Ca19Ag8N7 (Fm-3m): calculated and measured properties

### Volume
| source | value | notes |
|---|---|---|
| r2SCAN | 22.3 Å³/atom | calculated |
| measured | 23.57 Å³/atom | diffraction |